{"compound": "(100) In2TeS surface", "space_group": "Pmn2_1", "system": "4.2 Å thin film", "method": "DFT (PBEsol)", "surface energy per unit area [J/m2]": 0.15}
{"compound": "(111) Cu3Au-type HfRh3 surface", "system": "6.8 Å thin film", "method": "optB86b-vdW", "work function Φ [eV]": 4.89}
{"compound": "ZrSnSi2O8", "space_group": "Cm", "method": "SevenNet-l3i5 (machine-learned potential)", "volume [Å^3/atom]": 23.3}
{"compound": "(100) Fe2CoNi surface", "space_group": "Pmma", "system": "3.5 Å thin film", "method": "MEAM (force field)", "surface energy per unit area [J/m2]": 2.12}
{"compound": "Mg2SSe", "space_group": "P-4m2", "system": "Te-on-Se substitution, 1 out of 8", "method": "HSE06@PBE", "calculated maximum gap around the Fermi energy [eV]": 3.354, "calculated energy gap between occupied and unoccupied states [eV]": 3.354}
{"compound": "NbS2Cl2", "space_group": "C2/m", "system": "isolated sheet, 1-layer slab", "method": "r2SCAN meta-GGA", "remark": "doubtful: it includes the strain energy of another functional's geometry", "enthalpy of formation [eV atom⁻¹]": -1.25}
{"compound": "InGaN2", "space_group": "P3m1", "system": "neutral In on the Ga site (site 1 of 4), supercell size: 48 atoms", "lab value": "In0.5Ga0.5N (alloy, wurtzite, P63mc): band gap 1.75 eV (film, 295 K, optical absorption)", "method": "r2SCAN meta-GGA", "calculated maximum gap around the Fermi energy [eV]": 0.325, "calculated energy gap between occupied and unoccupied states [eV]": 0.325}
{"compound": "TaW3Si8", "space_group": "Cmmm", "system": "Al-on-Si substitution (next to 5 Si, 1 Ta and 4 W), 1 out of 24", "method": "DFT (PBEsol)", "density of states N(E) averaged over approximately E_F ± 0.4 eV [states/eV per atom]": 0.248}